Calculated properties

Compound  Symmetry  Case  Functional  Remark  Result  measured
Ba3SrTaNbO9  P3m1  -  DFT-LDA  -  atomic volume 14.9 A^3/atom  -
VCr3B2  Fmm2  -  HSE06 hybrid DFT  -  min. optical phonon freq. at Γ (imag. as negative) -149.7 1/cm  -
Mg2TiPb  C2/m  -  HISS  -  atomic volume 20.5 A^3/atom  -
Mn2IrGe  P4/mmm  -  HSE03  without LO-TO splitting  highest optical phonon frequency at Γ 275 1/cm  -
Ba2BiNbO6  R-3  (0001) plane strained biaxially by +2%  DFT (PBEsol)  -  strain-induced change in total energy 8.820 meV per atom; avg. in-plane stress (+ = tension) 4.505 GPa  -
Rb2TeO2F4  I4/m  -2.4% uniaxial deformation along [001], cell otherwise fixed  HSE06+BSE  -  EB of the lowest-lying direct exciton 3.131 eV; EX (lowest bright state) 2.796 eV  -
L12 Pt3Sn  Pm-3m  -2% biaxial strain in the (001) plane  DFT (PBEsol)  -  atomic volume 15.8 A^3/atom  unstrained Pt3Sn (Pm-3m): volume 16.00 Å³/atom (diffraction)
Cd2LaZn3  P6/mmm  in the unit cell of Mg2LaZn3  AM05  -  theoretical E_gap 0.00 eV  -